First-principles data

Compound; Symmetry; measured; Functional; Average volume per atom [Å³ per atom]
TlSbS2; R-3m; TlSbS2 (P-1): volume 26.66 Å³/atom (diffraction); vdW-DF-cx; 25.2
brucite-type Zn(OH)2; -; Zn(OH)2 (P212121): volume 10.66 Å³/atom (120 K, diffraction); r²SCAN; 8.1